Q: What does the study of adsorption in the RPA (on RPBE's orbitals and structures) give for the (101) surface of L10 FeNi (P4/mmm) (sites: 2)?
A: The RPA energy of CO bound to a single surface atom minus that at its lowest-energy other site is 0.25 eV.

Q: What does HSE06 hybrid DFT give for LuZnFeO4 (P21/m)?
A: The net magnetization is 0.00 μB per atom.

Q: What does PBEsol against the same structure relaxed again give for α-GeTe (R3m, #160) (compare: structure)?
A: The PBEsol total energy minus that of the lower structure in the attempt's report is -13 meV/atom.

Task: estimate the the study of a defect (r2SCAN+rVV10, along one configuration coordinate) result for the point defect Sn_S in Hg2Cd3SeS4 (I-4m2, #119).
Answer: defect emission linewidth (FWHM) at T = 300 K 0.33 eV and defect electron-phonon coupling strength (Huang-Rhys S) 22.5

Q: What does r2SCAN meta-GGA give for RuIr2 (Immm)?
A: The electron-phonon resistivity at 300 K is 7.1 μΩ·cm.

Q: What does DD-r2SCANH with spin-orbit coupling give for YP5 (P21/m, #11)?
A: The theoretical band gap is 0.72 eV.

Task: estimate the r2SCAN+rVV10 result for Ni2Te (P-3m1).
Answer: net magnetization 0.00 μB per atom

Q: What does the study of a defect (r2SCAN, along one configuration coordinate) give for the point defect Be_Al in CaAl2O4-II?
A: The defect emission linewidth (FWHM) at T = 300 K is 0.82 eV and the defect electron-phonon coupling strength (Huang-Rhys S) is 20.3.

Task: estimate the r2SCAN meta-GGA result for Ba2Pd3 (Cmcm, #63).
Answer: net magnetization 0.00 μB per atom

Task: estimate the r2SCAN+U result for Li4Ni3V2Sb3O16 (Cm, #8) (remark: the magnetic order is undecided).
Answer: maximum local magnetic moment 1.68 μ_B, spontaneous magnetization 0.19 T and energy of the lowest non-ferromagnetic order relative to the ferromagnetic state -23 meV per magnetic atom

Task: estimate the r2SCAN meta-GGA result for Ca2Au2Pb (P4/mbm).
Answer: bulk modulus B0 55 GPa

Task: estimate the a hydrogen-like model (on r2SCAN's band mass) result for interstitial Cu in Hg3CdSe4 (Pmn21) (remark: a hydrogen-like estimate).
Answer: depth of the donor charge transition level from the CBM 0.00 eV and min(ET − EV, EC − ET) for the deepest defect level 0.00 eV

Q: What does HSE06, as a correction to r2SCAN+rVV10 give for a (100)-oriented ordered As2Te1.5Se1.5 surface (Cm, #8) (remark: from the mean of two unlike faces)?
A: The HSE06 ionization potential is 4.88 eV and the HSE06 electron affinity is 4.31 eV.

Q: What does r2SCAN+rVV10 give for ZrPdCu (P4/nmm)?
A: The volume per atom is 16.2 Å^3/atom.

Q: What does r2SCAN meta-GGA give for ErTaO4 (P2/c, #13)?
A: The bulk modulus B0 is 163 GPa.

Q: What does r2SCAN+rVV10 give for Na4Ge2Te5 (P-1, #2)?
A: The volume per atom is 30.5 Å^3/atom.
In the lab, Na4Ge2Te5 (P-1) shows a volume of 31.18 Å³/atom (diffraction).

Q: What does r2SCANh give for zinc-blende ZnS?
A: The theoretical band gap is 3.37 eV.
As measured, it has a band gap of 3.7 eV (sphalerite, 0 K).

Task: estimate the r2SCAN meta-GGA result for Ag3AsSe4 (Pmn21).
Answer: net magnetization 0.00 μB per atom

Task: estimate the band alignment (HSE06, as a correction to r2SCAN+rVV10) result for the (11-20) surface of MgHfO3 (R3c) (remark: about 0.4 eV more on a face of like energy).
Answer: HSE06 conduction band offset at the most stable surface relative to rutile TiO2 3.53 eV

Q: What does r2SCAN meta-GGA give for Ni2Sb3Te (Pm)?
A: The net magnetization is 0.00 μB per atom.

Q: What does r2SCAN meta-GGA give for Mn3Ga2O8 (C2/m)?
A: The proportion of the equilibrium particle surface occupied by the dominant facet type is 39 % and the formation energy at a particle size of 5 nm is -1.950 eV atom⁻¹.

Q: What does r2SCANh give for Be15CdSi16As16P16 (P1, #1)?
A: The net magnetization is 0.00 μB per atom.

Q: What does the study of a defect (r2SCAN+rVV10, against HSE06's band edges) give for the point defect Na_Mg in MgC20N2F28 (P-1, #2)?
A: The defect formation energy at mid-gap under the most favorable growth conditions is -1.80 eV.

Task: estimate the r2SCAN meta-GGA result for Bi14WO24 (P1, #1).
Answer: net magnetization 0.00 μB per atom